We ran r2SCAN+U on Fe4(P4O13)(PO4)(P2O7) (space group P-1) and found that its V/N is 13 Å^3/atom.
We ran DFT-HSE06 on NaCa2GeO4F (space group P1) and found that its V/N is 14 Å^3/atom.
We ran r2SCAN+rVV10 on LiSi2N3 (space group Cmc21) and found that its V/N is 10 Å^3/atom.
When orthorhombic perovskite lanthanum gallium oxide is calculated with r2SCAN+rVV10, the V/N is 12 Å^3/atom. Experiment gives LaGaO3 (Pnma) a volume of 11.74 Å³/atom (diffraction).
When Ti4Ge3Si (space group P21/m) is calculated with DFT-PBEsol, the V/N is 15 Å^3/atom.
We ran r2SCAN+rVV10 on MgCdO2 (space group R-3m) and found that its V/N is 11 Å^3/atom.
When Ta5Ge3B (space group P63/mcm) is calculated with r2SCAN+rVV10, the V/N is 15 Å^3/atom.
When In3PS2 (space group Immm) is calculated with DFT-r2SCAN, the V/N is 22 Å^3/atom.
When PdAl3 (space group P21/m) is calculated with DFT-r2SCAN, the V/N is 16 Å^3/atom.
When Sc3NiSi3 (space group C2/m) is calculated with r2SCAN+rVV10, the V/N is 17 Å^3/atom.
We ran r2SCAN+rVV10 on Hf2BN (space group Cmcm) and found that its V/N is 12 Å^3/atom.
When Ba7SnAs16S32 (space group P1) is calculated with HSEsol, the V/N is 26 Å^3/atom.
When GaN (gallium mononitride) (no spin) is calculated with DFT-r2SCAN, the V/N is 11 Å^3/atom. In the lab, GaN (P63mc) shows a volume of 11.52 Å³/atom (diffraction).
We ran DFT-r2SCAN on Ru3P2 (space group P-4m2) and found that its V/N is 14 Å^3/atom.
We ran DFT-PBEsol on Fe64NiSi63 (space group Pm-3m) and found that its V/N is 10 Å^3/atom.
When Ca2Pd9As3 (space group C2/c) is calculated with DFT-r2SCAN, the V/N is 17 Å^3/atom.
We ran DFT-r2SCAN on Pt2InSe3 (space group P-3m1) and found that its V/N is 22 Å^3/atom.
When Tl2Ag2GeTe4 (space group Fmm2) is calculated with DFT-r2SCAN, the V/N is 31 Å^3/atom.
We ran DFT-r2SCAN on Zr12Fe11Si12 (space group Pm) (no spin) and found that its V/N is 15 Å^3/atom.
We ran DFT-r2SCAN on LuZr26O54 (space group Fm-3m) and found that its V/N is 11 Å^3/atom.
When Ag7In6 (space group R-3m) is calculated with DFT-r2SCAN, the V/N is 21 Å^3/atom.
We ran DFT-r2SCAN on LiMg6RhBe8Si16P32 (space group P1) (no spin) and found that its V/N is 18 Å^3/atom.
When La5IrAu2 (space group Pbam) is calculated with r2SCAN+rVV10, the V/N is 29 Å^3/atom.
We ran DFT-HSE06 on Cu2HgGeTe3S (space group Cm) and found that its V/N is 26 Å^3/atom.